| crystal | symmetry | system | method | remark | result | experiment |
|---|---|---|---|---|---|---|
| ordered Ta$_{0.25}$Nb$_{0.75}$P | C2, #5 | +0.75% uniaxial strain along [100] | r²SCAN | - | volume 15.9 Å³/atom | - |
| cubic perovskite rubidium germanium iodide | - | - | GGA-PBEsol | - | volume 40.0 Å³/atom | volume = 43.07 Å³/atom (diffraction) |
| CuIr$_{2}$ | I4/mcm, #140 | - | PET-OMAD-S (machine-learned potential) | - | volume 13.4 Å³/atom | - |
| delafossite AgLuO$_{2}$ | R-3m, #166 | - | PET-OMat-S (machine-learned potential) | - | minimum optical phonon frequency ω$_{min}$ at the Γ point (imaginary modes negative) 75.08 cm^-1 | - |
| trigonal ordered ReS1.5Se0.5 | P3m1 | - | r²SCAN | - | electronic density of states at the Fermi level N(E$_{F}$) 0.839 states/eV per atom | - |
| β-GaHO$_{2}$ | - | - | B3LYP | - | calculated energy band gap 5.56 eV | GaHO2 (α, Pnma): optical gap = 5.27 eV (direct allowed transition, sol-gel dip-coated film on quartz, UV-VIS absorption) |
| In$_{3}$Ru | P4$_{2}$/mnm, #136 | +3% uniaxial strain along [110] | GGA-PBEsol | doubtful: the gap is so narrow that the bands may be crossed or inverted | calculated minimum vertical band gap 0.412 eV | - |
| Au6InSn | Pmm2 | on the lattice of Cu6InSn | r²SCAN | doubtful | electronic density of states near the Fermi level (within about 0.2 eV) 0.281 states/eV per atom | - |
| GaIn$_{2}$N$_{4}$Y | Cm, #8 | - | r²SCAN | doubtful: it includes the strain energy of another functional's geometry | formation energy -0.59 eV per atom | - |
| CrMoN$_{2}$ | P-3m1, #164 | -0.75% biaxial strain in the (11-20) plane | GGA-PBE | doubtful | cell parameter a 2.782 Å; lattice parameter c 5.355 Å; theoretical density 8.089 g cm⁻³; average nearest-neighbor distance ⟨d$_{NN}$⟩ 2.062 Å; minimum first-shell distance around Mo 2.156 Å; maximum first-shell Mo–neighbour separation r$_{max}$ 2.160 Å | - |
| O$_{4}$TaTi | Cmmm, #65 | - | GGA-PBEsol | - | electronic density of states near the Fermi level (within about 0.2 eV) 0.538 states/eV per atom; spin polarization P close to the Fermi level 37.80 % | - |
| Ge$_{7}$Hf$_{4}$Ni$_{4}$ | I4/mmm, #139 | - | GGA-PBE | - | volume 15.4 Å³/atom | - |
| ordered Sc$_{0.4}$In$_{0.4}$Ga$_{0.2}$N | R3m, #160 | +2% uniaxial strain along [0001] | GGA-PBEsol | - | calculated minimum vertical band gap 1.307 eV | - |
| BInP$_{2}$ | P-4m2, #115 | +4.5% biaxial strain in the (001) plane, other dimensions held | r²SCAN | - | energy difference ΔE with respect to the unstrained lattice 44.75 meV/atom; average in-plane stress (tensile positive) 8.247 GPa | - |
| CoCu | R-3m | -0.75% uniaxial strain along [11-20] | GGA-PBE | - | net spin moment 0.79 μB/atom | - |
| face-centered cubic nickel | - | - | GGA-PBEsol | - | theoretical density 9.382 g cm⁻³; average nearest-neighbor distance ⟨d$_{NN}$⟩ 2.449 Å; cell parameter a 3.464 Å; average of the 12 shortest interatomic distances from the Ni site 2.449 Å | density = 8.8 g/cm³, a = 3.52 Å (cubic, 300 K) |
| ordered Si$_{0.5}$Sn$_{0.5}$ | P3m1, #156 | - | GGA-PBE | - | volume 27.9 Å³/atom | - |
| CdSnO2 | P4/nmm | - | r2SCAN+D3(BJ) | - | volume 15.9 Å³/atom | - |
| ordered Sc$_{0.75}$Al$_{0.25}$N | Pmmm, #47 | - | MACE-MPA-0 (machine-learned potential) | - | energy relative to the I4/mmm ordering -10.62 meV/atom | - |
| ordered W$_{0.8}$Mo$_{0.2}$ | R-3m, #166 | +2% biaxial strain in the (0001) plane | GGA-PBEsol | - | cell parameter a 4.542 Å; lattice parameter c 13.43 Å; theoretical density 17.27 g cm⁻³; average nearest-neighbor distance ⟨d$_{NN}$⟩ 2.684 Å; minimum first-shell distance around W 2.682 Å; maximum first-shell W–neighbour separation r$_{max}$ 2.773 Å | - |
| ordered MoSe$_{0.5}$Te$_{1.5}$ | - | ultrathin sheet, +0.5% uniaxial strain along a shortest lattice vector | HSE | doubtful | electron affinity (EA) 3.85 eV | - |
| Al$_{2}$As$_{3}$Ga | P3m1, #156 | +1.6% uniaxial strain along [1-100] | DFT-LDA | - | volume 22.5 Å³/atom | - |
| BN$_{2}$Sc | P3m1, #156 | - | SCAN | - | volume 10.1 Å³/atom | - |
| AlAs$_{2}$B | - | ultrathin sheet | revPBE+D3(BJ) | - | ionization potential 4.92 eV | - |
| vanadium diphosphide (VP$_{2}$) | P6/mmm, #191 | - | GGA-PBE | doubtful | average Fermi velocity 4.472 10⁵ m/s | - |
| Hf$_{2}$Li$_{6}$O$_{7}$ | C2/c, #15 | - | HSE06@PBE | - | calculated minimum vertical band gap 5.942 eV | - |
| ordered Sc$_{0.5}$Ga$_{0.5}$N | P4/mmm, #123 | - | GGA-PBE | - | minimum optical phonon frequency ω$_{min}$ at the Γ point (imaginary modes negative) 62.72 cm^-1 | - |
| titanium orthosilicate (TiSiO$_{4}$) | F-43m, #216 | +2.4% shear strain between [110] and [001] | rigid-ion Morse (force field) | without LO-TO splitting | top zone-centre optical mode 1059 cm^-1 | - |
| C$_{3}$Fe$_{17}$Sc$_{2}$ | R-3m, #166 | - | WC | - | electronic density of states near the Fermi level (within about 0.4 eV) 1.085 states/eV per atom; spin polarization P close to the Fermi level -4.38 %; largest local magnetic moment (spin contribution) 2.288 μ_B | - |
| CaO$_{6}$PbRu$_{2}$ | Imm2, #44 | - | GGA-PBE | - | theoretical density 7.435 g cm⁻³; average nearest-neighbor distance ⟨d$_{NN}$⟩ 2.087 Å; cell parameter a 5.547 Å; unit-cell edge length b 7.812 Å; lattice parameter c 5.623 Å; average of the 5 shortest interatomic distances from the Ca site 2.407 Å | - |
| MoN$_{4}$Ti$_{2}$V | Cm, #8 | +2.4% biaxial strain in the (010) plane | GGA-PBE | - | maximum first-shell V–neighbour separation r$_{max}$ 2.320 Å; strain perpendicular to the (010) plane -1.492 % | - |
| Cd$_{2}$O$_{8}$SSe | Amm2, #38 | +0.8% biaxial strain in the (001) plane | GGA-PBE | - | cell parameter a 7.415 Å; unit-cell edge length b 5.605 Å; lattice parameter c 8.466 Å; theoretical density 4.379 g cm⁻³; average nearest-neighbor distance ⟨d$_{NN}$⟩ 1.696 Å; minimum first-shell distance around Se 1.659 Å | - |